First-principles data

* HfZrNi2Al2 (P-62m), neutral Ni vacancy (site 3 of 3), 36-atom cell, from the pure elements: GGA-PBE (remark: doubtful: it includes the strain energy of another functional's geometry) energy of formation 1.6 eV
* 2H-AgCoO2 (P63/mmc), (11-20) surface, 4.3 Å film: MACE-MPA-0 (machine-learned potential) specific surface energy 0.9 J/m^2
* 1T-RhTe2 (P-3m1, trigonal): GGA-PBE density of electronic states g(E) within roughly 0.2 eV on either side of the Fermi level 0.531 states/eV per atom, mean Fermi speed 6.484 10⁵ m/s
* Hg6SSe2Te3 (P3m1), neutral Hg-on-Se antisite (site 2 of 2), 36-atom cell: r2SCAN meta-GGA mean outward displacement of first-shell atoms from the defect site 0.225 Å, largest atomic shift in the host crystal 0.544 Å
* Mo2 Nb1 S8 W1 (P3m1, trigonal), substitutional Sb impurity at the Mo site (site 2 of 2), on 1 of 6 sublattice sites: DFT-LDA (remark: doubtful: it includes the strain energy of another functional's geometry) ΔE_sub 5.4 eV
* B1 P1 (P63/mmc, hexagonal), two-dimensional (2D) nanosheet, 3 monolayers: HSEsol computed VBM–CBM gap 0.5 eV [experiment: bulk B1 P1 (phase not stated): band gap 2.1 eV (indirect, approximate)]
* trirutile MgSb2O6, neutral Sb on the Mg site, pure-element reservoirs, 36-atom supercell: DFT-LDA (remark: doubtful: it includes the strain energy of another functional's geometry) energy of formation 5.9 eV
* ordered Zr0.8Ti0.2C (C2/m, monoclinic): PET-MAD-S 1.6 (machine-learned potential) ΔEf -1.0 eV per atom
* ScInZr2N4 (R3m), Ga substituting for In, 1 in 4: r2SCAN meta-GGA ΔE_sub -0.2 eV
* Zr2IrAuSn2 (R3m), (11-20) surface, 4.5 Å film: r2SCAN+D3(BJ)-ATM IP 4.2 eV
* Nb3MoN4 (Pmm2), Sb substituting for Nb (site 3 of 3), 16.7% Sb: r2SCAN meta-GGA lattice parameter a 2.935 Å, lattice constant b 5.899 Å, c-axis length 5.120 Å, average of the 6 shortest interatomic distances from the doping site 2.403 Å, relative change in volume per atom 3.929 %
* alpha-GeS, two-dimensional (2D) nanosheet, 1-layer-thick film: PBE0@PBE electron affinity 2.7 eV [experiment: GeS (Pnma): electron affinity 4.11 eV (photoemission ionisation energy minus band gap)]
* Al2AsSb (R3m), neutral Sb-on-As antisite, 28-atom cell, from the pure elements: SevenNet-0 (machine-learned potential) energy of formation 0.6 eV
* Ba2 Lu1 Nb1 O6 (Fm-3m, cubic), neutral O vacancy, supercell size: 30 atoms: GGA-PBE (remark: doubtful) net magnetic moment of the simulation cell (spin only) 0.447 μB, maximum atom-resolved spin moment 0.071 μB
* β-Si3N4 (P63/m), neutral H interstitial, 42-atom cell, Si-rich: optB88-vdW (remark: doubtful: it includes the strain energy of another functional's geometry) energy of formation 3.9 eV
* Ni1 Pd1 Si2(100) surface (Pmn21, orthorhombic), slab thickness = 6.8 Å: GGA-PBE mean NN distance 2.303 Å, extent of the slab's atomic coordinates along the surface normal 5.019 Å, minimum nearest-neighbour distance 2.229 Å
* ordered CdSe0.75S0.25 (P-43m, cubic), neutral Cd vacancy, supercell size: 32 atoms: r2SCAN meta-GGA (remark: doubtful: the moment doesn't fit the electron count, so bands are partly filled on this k-mesh) net magnetic moment of the simulation cell (spin only) 0.889 μB, maximum atom-resolved spin moment 0.127 μB
* Li11 Mg1 (P-6m2, hexagonal), neutral Li vacancy (site 3 of 6), supercell size: 48 atoms: WC density of electronic states g(E) within roughly 0.4 eV on either side of the Fermi level 0.457 states/eV per atom
* Nb1 Se3 Te1 W1 (P3m1, trigonal): PBE+D3(BJ) (remark: doubtful: the average over energy may be far from the value at the Fermi level itself, and can even change the other way) density of electronic states g(E) within roughly 0.4 eV on either side of the Fermi level 0.485 states/eV per atom
* Cl1 Cu2 N2 Sc1(11-20) surface (P-6m2, hexagonal), slab thickness = 4.8 Å: AM05 (remark: doubtful: it includes the strain energy of another functional's geometry) specific surface energy 0.8 J/m^2
* Cl1 F1 Pb1 (Pmmn, orthorhombic), substitutional O impurity at the F site, -2% biaxial strain in the (100) plane, 1/8 doping: GGA-PBE net magnetic moment of the simulation cell (spin only) 1 μB, maximum atom-resolved spin moment 0.351 μB
* tetragonal scheelite BiVO4: MACE-MPA-0 (machine-learned potential) volume 13 Å3/atom [experiment: BiVO4 (Pbcn): volume 13.46 Å³/atom (diffraction)]
* Rb4SrMgZn2F12 (I4/mmm): PBE+D4 volume 16 Å3/atom
* Pt1 Se4 Sn1(110) surface (Imma, orthorhombic), slab thickness = 10.9 Å: PET-OMat-S (machine-learned potential) specific surface energy 0.4 J/m^2
* Ga1 Hg1(001) surface (P213, cubic), slab thickness = 11.4 Å: GGA-PBEsol WF 4.2 eV
* hexagonal Na3Bi (P63/mmc, hexagonal): MS2 (remark: doubtful: it includes the strain energy of another functional's geometry) ΔEf -0.4 eV per atom [experiment: formation enthalpy -0.4936 eV/atom]
* Au1 In1 La1 (P-62m, hexagonal): GGA-PBEsol density of electronic states g(E) within roughly 0.4 eV on either side of the Fermi level 0.552 states/eV per atom
* CaNiH3 (Pm-3m), Mg substituting for Ca, 1 in 8: GGA-PBEsol (remark: doubtful) density of electronic states g(E) within roughly 0.4 eV on either side of the Fermi level 0.175 states/eV per atom
* Hf1 O8 Si1 Sn2 (Cmm2, orthorhombic), neutral O vacancy (site 1 of 4), pure-element reservoirs, 24-atom supercell: r2SCAN meta-GGA (remark: doubtful: it includes the strain energy of another functional's geometry) energy of formation 4.9 eV
* Cu2 Pt1(100) surface (P21/m, monoclinic), slab thickness = 8.9 Å: r2SCAN meta-GGA mean NN distance 2.481 Å, extent of the slab's atomic coordinates along the surface normal 7.478 Å, minimum nearest-neighbour distance 2.444 Å
* ordered MoS0.75Te1.25 (Pm, monoclinic), substitutional As impurity at the S site (site 1 of 3), on 1 of 6 sublattice sites: PET-MAD-S 1.6 (machine-learned potential) (remark: doubtful: it includes the strain energy of another functional's geometry) ΔE_sub 1.2 eV
* Ga1 S3 Sc1 (P3m1, trigonal), two-dimensional (2D) nanosheet, 1-layer-thick film: PBE+D3(BJ) (remark: doubtful) IP 5.0 eV